Formula; Symmetry; System; expt.; Theory; Remark; Result
AuAgSn3; C2, monoclinic; -; -; DFT (PBEsol); -; density of states within about 0.2 eV of the Fermi level 0.369 states/eV per atom
HfSi3O8; Fmm2; at 1.5 GPa; -; PET-OMat-S (machine-learned potential); -; volume 20.4 Å³ per atom
Mo3Al5; P4/mmm, tetragonal; +4.5% shear strain between [110] and [001]; -; LAK; -; calculated band gap 0.00 eV
NbFeB; P-62m, hexagonal; -; -; MS2; -; "density of states within about 0.2 eV of the Fermi level 0.416 states/eV per atom; spin polarisation near the Fermi level 65.28 %"
ordered K0.5Li0.5S; P3m1, trigonal; -; -; DFT (PBE); -; calculated smallest direct gap 1.436 eV
PdNiGe; P6_3/mmc, hexagonal; -; -; SevenNet-l3i5 (machine-learned potential); -; elastic constant C44 30.10 GPa
ZrPtSi2; Pmn2_1, orthorhombic; -3% biaxial strain in the (001) plane; -; MACE-MPA-0 (machine-learned potential); -; "energy relative to the unstrained cell 22.54 meV/atom; mean in-plane stress, positive in tension -7.393 GPa"
Ta2TiIrO8; Imm2; -; -; PW91; -; density of states within about 0.4 eV of the Fermi level 0.199 states/eV per atom
Mo2Al; Fm-3m; -; -; DFT-LDA; -; "density of states within about 0.2 eV of the Fermi level 1.196 states/eV per atom; mean Fermi velocity 3.518 10⁵ m/s"
Na2LiGa3S3Se3; P31c, trigonal; -; -; WC; -; mean electron mass 0.42 electron masses
VNiSi; F-43m; on the lattice of TaNiSi; -; DFT (PBEsol); -; "mean distance to the nearest neighbour 2.430 Å; mean distance from the V site to its 4 nearest neighbours 2.430 Å"
TaNbS5; P2_1/m, monoclinic; -; -; r2SCAN meta-GGA; -; energy of formation -0.86 eV per atom
FeCo3Ni; R3m; -; -; PET-OMat-S (machine-learned potential); without LO-TO splitting; top optical phonon 278 cm⁻¹
Y5GaN6; P-6m2; -; -; DFT (PBEsol); without LO-TO splitting; top optical phonon 725 cm⁻¹
Al2Cu; P4/mmm; -; -; LDA (VWN); doubtful: it includes the strain energy of another functional's geometry; energy relative to the I4/mcm structure 138.5 meV/atom
CuAu-ordered GaP0.5As0.5; -; -; -; DFT (PBEsol); -; volume 21.3 Å³ per atom
Ni3Fe; R-3m; -; Fe0.25Ni0.75 (Pm-3m): ordered moment = 3.1 μB (single crystal, for Fe, 300 K, atomically ordered, neutron scattering); DFT (PBE); -; "density of states within about 0.2 eV of the Fermi level 1.215 states/eV per atom; mean Fermi velocity 2.694 10⁵ m/s; spin polarisation near the Fermi level -70.27 %; largest spin moment on one atom 2.567 μB; energy relative to the Pmmn structure 60.63 meV/atom"
LiH2N; Fddd; -; LiH2N (I-4): volume = 8.13 Å³/atom (diffraction); PBE+D3(BJ); -; volume 7.4 Å³ per atom
W2TeO9; P4/mmm, tetragonal; +2% biaxial strain in the (001) plane; -; r2SCAN meta-GGA; -; strain normal to the (001) plane -0.213 %
BN; F-43m; +2% biaxial strain in the (001) plane; unstrained BN (F-43m): electronic permittivity = 4.5; PBE+D4; -; "lowest optical phonon at the zone centre (negative if imaginary) 1001 cm⁻¹; mean electronic relative permittivity 4.636"
LiFeN; P6_3mc, hexagonal; +1.5% uniaxial strain along [0001]; -; GW (G0W0@PBE); -; calculated smallest direct gap 0.675 eV
WSiC2; P3m1, trigonal; +0.5% biaxial strain in the (0001) plane; -; PET-OMat-S (machine-learned potential); -; volume 11.8 Å³ per atom
Ge3Hf3N8; P-6; -; -; HSE06 hybrid DFT; -; calculated band gap 2.87 eV
Hg6SeTe5; Cm; -; -; Stillinger-Weber (force field); -; volume 32.7 Å³ per atom